{"compound": "cesium europium aluminum telluride Cs₄EuAl₂Te₆", "space_group": "C2/m", "method": "DFT-PBE", "volume [Å^3/atom]": 49.0}
{"compound": "intermetallic CeAuIn", "space_group": "P6̄2m", "measured": "volume 24.27 Å³/atom (diffraction)", "method": "DFT-PBE", "volume [Å^3/atom]": 24.9}
{"compound": "intermetallic SrRh₂Cu₃", "space_group": "Cmmm", "method": "DFT-r2SCAN", "volume [Å^3/atom]": 16.2}
{"compound": "tetragonal MnCuAs", "space_group": "P4/nmm", "method": "DFT-r2SCAN", "volume [Å^3/atom]": 15.1}
{"compound": "Pa2UMo", "space_group": "Fm-3m", "method": "DFT-PBE", "volume [Å^3/atom]": 21.3}
{"compound": "GeF₄", "space_group": "I4̄3m", "measured": "volume 16.50 Å³/atom (diffraction)", "method": "r²SCAN+rVV10", "volume [Å^3/atom]": 14.6}
{"compound": "copper manganese fluoride CuMnF₄", "space_group": "P2₁/c", "method": "DFT-r2SCAN", "volume [Å^3/atom]": 12.2}
{"compound": "rubidium bismuth fluoride RbBiF₄", "space_group": "I4₁/amd", "method": "DFT-r2SCAN", "volume [Å^3/atom]": 17.3}
{"compound": "Fe2OBr4", "space_group": "C2/m", "method": "r²SCAN+U+rVV10", "volume [Å^3/atom]": 30.2}
{"compound": "intermetallic RuIn₃", "space_group": "P4₂/mnm", "method": "DFT-PBE", "volume [Å^3/atom]": 23.1}
{"compound": "CsMnWBr6", "space_group": "F-43m", "method": "r²SCAN+rVV10", "volume [Å^3/atom]": 32.2}
{"compound": "Mn₂CrBrCl₅", "space_group": "P1", "method": "r²SCAN+U+rVV10", "volume [Å^3/atom]": 23.4}